First-principles data

formula	symmetry	system	experimental value	theory	result
GaPTe2Se2	P1	-	-	DFT (PBEsol)	formation energy -0.1 eV/atom
ferroelectric orthorhombic HfO₂	-	-1% isotropic strain within the (100) plane	unstrained HfO2 (P21/c): volume = 11.53 Å³/atom (diffraction)	SCAN+rVV10	volume 11 Å³/atom
La₃PAs₂	Immm	-	-	r²SCAN+SOC	volume 29 Å³/atom
ScPd₄InGa₂	P4/mmm	-	-	DFT (PBEsol)	density of states within about 0.2 eV of the Fermi level 0.453 states/eV per atom
PbZnSSe	P6₃mc	at a pressure of 2 GPa	-	r²SCAN+rVV10	change in volume -3.950 %
GaOCl	Pmmn	-	-	SCAN+rVV10	calculated band gap 4.4 eV
ZrTaPt	P4/nmm	-	-	AM05	density of states within about 0.2 eV of the Fermi level 0.738 states/eV per atom
TaAu₃Zn₂	P4/mmm	-	-	DFT (r2SCAN)	resistivity times mean free path, ρλ (along c) 17.49 10⁻¹⁶ Ω m²
Hg₂SSe	R3m	-	-	optPBE-vdW	calculated band gap 0.0 eV
Cu₂ZnCl₄	I4̄2m	-	-	GFN1-xTB (tight binding)	volume 24 Å³/atom
Ir4Co	I4/m	-	-	SCAN+rVV10	net magnetic moment 0.4 μB/atom
InGa₅B₂As₈	R3m	-	-	HISS+SOC	calculated band gap 0.3 eV